First-principles data

Within HSE06, Au2PdIn [I-4m2] is found to have a N(E) within ~0.2 eV of EF of 0.311 states/eV per atom. Hf3C2F [P-3m1] (on the lattice of Hf3C2N) was studied in r²SCAN, where its N(E) within ~0.2 eV of EF equals 0.281 states/eV per atom. Cu2Sb-type manganese aluminum germanide [P4/nmm, No. 129] (under 20 GPa) was studied in LDA, where its N(E) within ~0.2 eV of EF equals 0.598 states/eV per atom, its spin polarisation near the Fermi level equals -41.21 % and its maximum atom-resolved spin moment equals 1.750 Bohr magnetons. Measurements on MnAlGe (P4/nmm) at ambient pressure find an ordered moment of 1.4 μB (powder, for Mn, neutron diffraction). Within mTASK, A15 V3Ir [Pm-3n] is found to have a N(E) within ~0.2 eV of EF of 0.398 states/eV per atom.